Simulation summary

At the r2SCAN level, Co2HfZn (Fm-3m, no. 225) shows a V/N of 14 Å3/atom.
At the HSE06 level, monoclinic As2Te3 shows a calculated band gap Eg of 0.8 eV. When As2Te3 (C2/m) is measured, the band gap is 0.43 eV.